We ran optB88-vdW on chalcopyrite zinc germanium diarsenide and found that its aggregate shear modulus is 36.9 GPa, its Young's modulus of a randomly oriented polycrystal is 91.9 GPa, its Poisson coefficient ν in the isotropic approximation is 0.245, its single-crystal elastic constant C11 is 93.8 GPa, its single-crystal elastic constant C12 is 43.2 GPa and its single-crystal elastic constant C13 is 43.6 GPa. Experiment gives NbC (Fm-3m) a shear modulus of 188 GPa (B1, 300 K), a Young's modulus of 580 GPa, a Poisson's ratio of 0.21 (fcc), a C11 of 620 GPa (rock salt, single crystal) and a C12 of 200 GPa (rock salt, single crystal). When rock-salt NbC (Fm-3m) is calculated with revPBE+D3, the aggregate shear modulus is 225 GPa, the Young's modulus of a randomly oriented polycrystal is 548 GPa, the Poisson coefficient ν in the isotropic approximation is 0.218, the single-crystal elastic constant C11 is 749 GPa, the single-crystal elastic constant C12 is 111 GPa and the single-crystal elastic constant C13 is 111 GPa. Experimentally, BiFeO3 (R3c) has a C11 of 215 GPa (by acoustic pump-probe spectroscopy, on a single crystal). We ran r2SCAN on α-bismuth iron oxide and found that its aggregate shear modulus is 36.7 GPa, its Young's modulus of a randomly oriented polycrystal is 99.1 GPa, its Poisson coefficient ν in the isotropic approximation is 0.349, its single-crystal elastic constant C11 is 223 GPa, its single-crystal elastic constant C12 is 120 GPa and its single-crystal elastic constant C13 is 47.4 GPa. Experiment gives InN (P63mc) a C12 of 104 GPa (298 K). Experiment gives InN (P63mc) a C11 of 225 GPa (film, grazing-incidence inelastic x-ray scattering) and a C13 of 108 GPa (film, grazing-incidence inelastic x-ray scattering). When indium mononitride (InN) is calculated with vdW-DF2, the aggregate shear modulus is 50.9 GPa, the Young's modulus of a randomly oriented polycrystal is 131 GPa, the Poisson coefficient ν in the isotropic approximation is 0.284, the single-crystal elastic constant C11 is 176 GPa, the single-crystal elastic constant C12 is 72.8 GPa and the single-crystal elastic constant C13 is 56.5 GPa. Experimentally, CuCl (F-43m) has a shear modulus of 8.9 GPa, a Young's modulus of 24.8 GPa, a Poisson's ratio of 0.396 (zincblende, Hill average from single-crystal stiffnesses, ultrasonic pulse), a C11 of 45.4 GPa (cubic, single crystal, 298 K) and a C12 of 36.2 GPa (sphalerite, 300 K). When zinc-blende CuCl (F-43m) is calculated with PBE+D3, the aggregate shear modulus is 8.58 GPa, the Young's modulus of a randomly oriented polycrystal is 24.5 GPa, the Poisson coefficient ν in the isotropic approximation is 0.428, the single-crystal elastic constant C11 is 63.5 GPa, the single-crystal elastic constant C12 is 53.8 GPa and the single-crystal elastic constant C13 is 53.8 GPa. Experiment gives Zr3Al (Pm-3m) a Young's modulus of 135 GPa (L1_2). We ran HSE06 on L12 Zr3Al and found that its aggregate shear modulus is 62.9 GPa, its Young's modulus of a randomly oriented polycrystal is 157 GPa, its Poisson coefficient ν in the isotropic approximation is 0.247, its single-crystal elastic constant C11 is 162 GPa, its single-crystal elastic constant C12 is 74.4 GPa and its single-crystal elastic constant C13 is 74.4 GPa. Experiment gives KI (Fm-3m) a shear modulus of 6 GPa, a Young's modulus of 14 GPa, a Poisson's ratio of 0.29 (isotropic average of measured elastic constants), a C11 of 27.55 GPa (single crystal, 298 K) and a C12 of 4.26 GPa (rock salt, single crystal). When rock-salt potassium iodide is calculated with BEEF-vdW, the aggregate shear modulus is 6.37 GPa, the Young's modulus of a randomly oriented polycrystal is 16.1 GPa, the Poisson coefficient ν in the isotropic approximation is 0.264, the single-crystal elastic constant C11 is 27.0 GPa, the single-crystal elastic constant C12 is 3.5 GPa and the single-crystal elastic constant C13 is 3.5 GPa. In the lab, Ta2AlC (P63/mmc) shows a shear modulus of 121 GPa (211 MAX phase), a Young's modulus of 292 GPa (polycrystal, experiment) and a Poisson's ratio of 0.2 (211 MAX phase). When 211 MAX phase Ta2AlC is calculated with r2SCAN+D4, the aggregate shear modulus is 131 GPa, the Young's modulus of a randomly oriented polycrystal is 325 GPa, the Poisson coefficient ν in the isotropic approximation is 0.243, the single-crystal elastic constant C11 is 363 GPa, the single-crystal elastic constant C12 is 136 GPa and the single-crystal elastic constant C13 is 136 GPa.